{"compound": "hcp Sc", "space_group": "P6_3/mmc", "method": "PBEsol", "remark": "without LO-TO splitting", "highest zone-center phonon frequency [cm-1]": 236, "expt.": "highest zone-centre phonon 230.5 cm⁻¹ (inelastic neutron scattering)"}